Simulation summary

formula & symmetry & system & theory & remark & mean atomic volume [Å³ per atom] & experiment \\
\hline
ZrScCu4Ag6 & Pmn2_1, No. 31 & (2,2) superlattice & r²SCAN & - & 16.2 & - \\
LiYbAg2P2 & P-3m1 & - & HSE & - & 17.8 & - \\
NbIrSi & F-43m, No. 216 & - & MS-B86bl & - & 17.2 & NbIrSi (Pnma): volume 14.76 Å³/atom (diffraction) \\
IrGaSi & P2/m, No. 10 & (1,1) superlattice & r²SCAN & - & 15.0 & - \\
Hf2HgN & P6_3/mmc, No. 194 & - & LDA & - & 15.5 & - \\
Hf2Zr2S7Te & Cm, No. 8 & - & rev-vdW-DF2 & - & 23.4 & - \\
Ba3PtPd8 & R-3m & - & HSE & - & 20.4 & - \\
PdCuSe4 & P2/m, No. 10 & - & GGA-PBEsol & - & 19.1 & - \\
LiLa2AuO2Te2 & P-4m2 & - & GGA-PBEsol & - & 20.9 & - \\
Hf2Ti2PdCu & Cmm2, No. 35 & (2,2) superlattice & r²SCAN & - & 17.3 & - \\
Y4PdPtAl2 & Pmm2, No. 25 & (1,1) superlattice & r²SCAN & - & 23.6 & - \\
VIr2Si3 & R3m, No. 160 & - & r²SCAN & - & 15.4 & - \\
HfZrNi2Cu2Al2 & P3m1, No. 156 & (1,1) superlattice & GGA-PBEsol & - & 14.5 & - \\
Nb2NiRu & Pmma, No. 51 & (2,2) superlattice & r²SCAN & - & 14.9 & - \\
La2CoNi & P-6m2, No. 187 & (2,2) superlattice & MACE-MPA-0 (machine-learned potential) & - & 22.8 & - \\
K2CAs2 & C2/m & - & r2SCAN+D3(BJ) & - & 30.3 & - \\
GaAlSeS & P3m1, No. 156 & - & r2SCAN+D3(BJ) & - & 23.1 & - \\
CdPbP2 & I-42d & - & PET-MAD-S 1.6 (machine-learned potential) & - & 27.0 & - \\
MoAs2 & Cmc2_1, No. 36 & - & GGA-PBEsol & - & 16.7 & MoAs2 (C2): volume 16.77 Å³/atom (diffraction) \\
CdSc2O & R-3m & - & HSE & - & 16.7 & - \\
RhLiZnGa & P-1 & 2 + 2 superlattice & r²SCAN & - & 13.8 & - \\
Ca4Zn2Al & R-3m & - & HSE & - & 29.1 & - \\
RbKBa2P2 & P-4m2, No. 115 & (1,1) superlattice & GGA-PBEsol & - & 36.8 & - \\
Ca2ZrSiO6 & P4/mmm, No. 123 & (2,2) superlattice & MACE-MPA-0 (machine-learned potential) & - & 12.2 & - \\
TaTiIr10 & Pmma & 2 + 2 superlattice & SevenNet-0 (machine-learned potential) & - & 14.8 & - \\
AgAu & P4/mmm, No. 123 & (3,3) superlattice & EAM (force field) & - & 17.3 & - \\
Ag2ZnCdInGa & Pm, No. 6 & (2,2) superlattice & GGA-PBEsol & doubtful: the cells may differ in a second way, such as a distortion that only some of them made, so their differences needn't come from the stated change & 18.3 & - \\
Hf2SiGeO8 & P2/c, No. 13 & (2,2) superlattice & MACE-MPA-0 (machine-learned potential) & - & 11.4 & - \\
Au2AgIn & Pmmn, No. 59 & - & GGA-PBEsol & - & 17.8 & - \\
Ni3Si & Pm-3m, No. 221 & - & LAK & - & 10.8 & - \\
FeCoPd3 & R3m, No. 160 & - & EAM (force field) & - & 13.6 & - \\
MgZnPd6Cu4 & P-3m1, No. 164 & (2,2) superlattice & r²SCAN & - & 13.7 & - \\